We ran DFT-r2SCAN on rhombohedral AuLuSSe [R-3m] (in the unit cell of LuAgSSe) and found that its mean distance to the nearest neighbour is 2.649 Å and its mean distance from the Au site to its 7 nearest neighbours is 2.810 Å.
When orthorhombic AlMgY [Imma] (in the unit cell of CaMgAl) is calculated with DFT-HSE06, the calculated band gap is 0.00 eV.
When trigonal NTi2 [P-3m1] is calculated with HSE12s, the volume is 12.1 Å³ per atom. In the lab, NTi2 (I41/amd) shows a volume of 12.58 Å³/atom (diffraction).
We ran DFT-r2SCAN on rhombohedral Cl6K2LaRb [R3] (uniaxial strain ∥ [0001]: +3%) (remark: doubtful: two programs disagree under PBEsol) and found that its lattice constant c is 20.96 Å.